PBEsol gives Hf1 O6 Pb2 Zr1 [Pmm2, orthorhombic] (remark: doubtful) a harmonic mean of the directional hole effective masses of 0.564 m0.
SCAN gives Na3VAs2Cl2 [Fmm2] (at 1 GPa) (remark: doubtful) a conduction-band effective mass of 1.03 m0.
PET-MAD-S 1.6 (machine-learned potential) gives Al5 As2 Sb3 [I-4m2, tetragonal] a shear modulus (VRH average) of 33.12 GPa, a Hill Young's modulus E<sub>H</sub> of 83.18 GPa, an elastic stiffness constant C<sub>11</sub> of 106.0 GPa, an elastic stiffness constant C<sub>12</sub> of 22.16 GPa, an elastic stiffness constant C<sub>13</sub> of 41.97 GPa and an elastic stiffness constant C<sub>33</sub> of 86.80 GPa.
PBEsol gives a nanosheet of Ge1 Se4 Sn3 (remark: doubtful: it includes the strain energy of another functional's geometry) an E<sub>form</sub> of -0.10 eV/atom.
GFN1-xTB (tight binding) predicts that C1 Si7 [P-43m, cubic] has a mean density of states in a window of roughly ±0.2 eV centred on E<sub>F</sub> of 0.200 states/eV per atom, a shear modulus (VRH average) of 51.77 GPa, a Hill Young's modulus E<sub>H</sub> of 133.5 GPa, an elastic stiffness constant C<sub>11</sub> of 154.3 GPa, an elastic stiffness constant C<sub>12</sub> of 81.62 GPa and an elastic stiffness constant C<sub>44</sub> of 65.65 GPa.
PBEsol gives As1 Sb1 Zn3 [Pm-3m, cubic] a cell volume per atom of 21.8 Å³ per atom.
PBE predicts that Si1 Sn1 [Cm, monoclinic] (remark: doubtful) has a mean density of states in a window of roughly ±0.2 eV centred on E<sub>F</sub> of 0.052 states/eV per atom.
vdW-DF2 gives Al1 B2 N3 [R-3c, rhombohedral] a cell volume per atom of 11.2 Å³ per atom.
PBEsol predicts that AlGaB2N4 [Amm2] (-2% uniaxial strain along [001]) has a lattice constant a of 2.823 Å, a lattice parameter b of 5.639 Å, a c-axis lattice parameter of 8.186 Å, a crystallographic density D<sub>x</sub> of 4.444 g/cm^3, a mean nearest-neighbour distance of 1.689 Å and a shortest Al–neighbor distance in the first coordination shell of 1.841 Å.
GFN1-xTB (tight binding) gives S2 Zr1 [P2<sub>1</sub>/c, monoclinic] (-2.4% biaxial strain parallel to (001)) a cell volume per atom of 20.8 Å³ per atom.
PBE gives ZnAl2O4 spinel [Fd-3m] (-2.4% biaxial strain in the (001) plane, other dimensions held) (remark: doubtful: the differences between the cells may be largely numerical noise or rounding) a harmonic mean of the directional hole effective masses of 0.912 m0.
PET-OMat-S (machine-learned potential) predicts that Ge1 O8 Si3 [P2/m, monoclinic] (uniaxial [100] strain of -0.8%) has a cell volume per atom of 8.4 Å³ per atom.
SevenNet-0 (machine-learned potential) predicts that Co1 Ta2 [I4/mcm, tetragonal] has an E<sub>form</sub> of -0.28 eV/atom.
MACE-MPA-0 (machine-learned potential) predicts that Hf1 N2 Nb1 [P4/mmm, tetragonal] has a cell volume per atom of 11.4 Å³ per atom.
LDA gives Co6 Ni1 Pt1 [P-6m2, hexagonal] a mean density of states in a window of roughly ±0.2 eV centred on E<sub>F</sub> of 0.738 states/eV per atom, an electron spin polarization in an energy window around E<sub>F</sub> of -53.01 % and a largest on-site spin moment of 1.703 Bohr magnetons.
LDA gives cubic BaF<sub>2</sub> [Fm-3m, cubic] an average high-frequency dielectric constant of 2.372. Measurements on BaF2 (Fm-3m) find an electronic permittivity of 2.09.
PBE+U gives F6 Li2 V1 [P4<sub>2</sub>/mnm, tetragonal] a largest on-site spin moment of 0.990 Bohr magnetons.
PBE+D3(BJ) predicts that 1T-HfSe2 [P-3m1] has a lattice constant a of 3.715 Å, a c-axis lattice parameter of 6.078 Å, a crystallographic density D<sub>x</sub> of 7.689 g/cm^3, a mean nearest-neighbour distance of 2.666 Å, a shortest Hf–neighbor distance in the first coordination shell of 2.666 Å and a maximum first-shell Hf–neighbour separation r<sub>max</sub> of 2.666 Å. Experiment gives it a = 3.76 Å (1T, single crystal, 20 K, electron diffraction in EELS spectrometer) and a density of 7.46 g/cm³.
PET-MAD-S 1.6 (machine-learned potential) gives Hg4 Se3 Te1 [Pmm2, orthorhombic] a shear modulus (VRH average) of 12.10 GPa, a Hill Young's modulus E<sub>H</sub> of 33.21 GPa, a polycrystalline Poisson's ratio ν (Hill average) of 0.373, a polycrystalline longitudinal sound velocity of 2.769 km/s, a v<sub>t</sub> (polycrystal) of 1.248 km/s and a Debye temperature (elastic) of 133.1 K.
MACE-MPA-0 (machine-learned potential) predicts that Co4MgGe [P-6m2] (at 10 GPa) has a cell volume per atom of 11.5 Å³ per atom.
PBEsol predicts that GaAl2B3N6 [P3m1] has a cell volume per atom of 8.3 Å³ per atom.
PBEsol predicts that Li2 Nb1 O6 V1 [R-3, rhombohedral] has a softest optical mode frequency at q = 0 (negative if unstable) of -331.6 1/cm.
PBE predicts that C6 Si5 Sn1 [Cm, monoclinic] (-3% equibiaxial strain in (001), other strain components zero) has a mean nearest-neighbour distance of 1.871 Å, a shortest C–neighbor distance in the first coordination shell of 1.829 Å and a maximum first-shell C–neighbour separation r<sub>max</sub> of 2.105 Å.
PBE gives Mg1 O6 Sn2 Zn1 [R3, rhombohedral] a conduction-band effective mass of 0.21 m0.
PBE+D3(BJ) predicts that Cl1 N1 Zn2 [P3m1, trigonal] (+3% equibiaxial strain in (0001), other strain components zero) (remark: without LO-TO splitting) has a highest phonon wavenumber at q = 0 (without LO–TO splitting) of 585 1/cm.
r2SCAN predicts that gamma-TiAl [P4/mmm, tetragonal] has an E<sub>form</sub> of -0.45 eV/atom. Experimentally, it has a formation enthalpy of -72.7 kJ/mol.
r2SCAN gives Ag3 As1 Ca3 P2 [P-6, hexagonal] (remark: doubtful: it includes the strain energy of another functional's geometry) an E<sub>form</sub> of -0.87 eV/atom.
PBE+D3(BJ) gives O2 Si1 [P1, triclinic] a ΔE relative to C2 of 0.00 meV atom⁻¹.
MS2 gives α-Ga a mean density of states in a window of roughly ±0.2 eV centred on E<sub>F</sub> of 0.205 states/eV per atom.
PBEsol gives Ir1 Ru3 [Pmm2, orthorhombic] (+1.5% biaxial strain parallel to (010)) a mean density of states in a window of roughly ±0.2 eV centred on E<sub>F</sub> of 0.803 states/eV per atom, a Fermi-surface average of v<sub>F</sub> of 5.814 10⁵ m/s, a strain energy of 13.60 meV atom⁻¹ and a mean in-plane normal stress in the tension-positive convention of 10.43 GPa.
MACE-MPA-0 (machine-learned potential) predicts that O5 Te2 Zn1 [Pbcn, orthorhombic] has a softest optical mode frequency at q = 0 (negative if unstable) of 33.08 1/cm.
PBEsol predicts that Ge1 O6 Sn1 Zn2 [C2/m, monoclinic] (uniaxial [001] strain of +1%) has a conduction-band effective mass of 0.22 m0.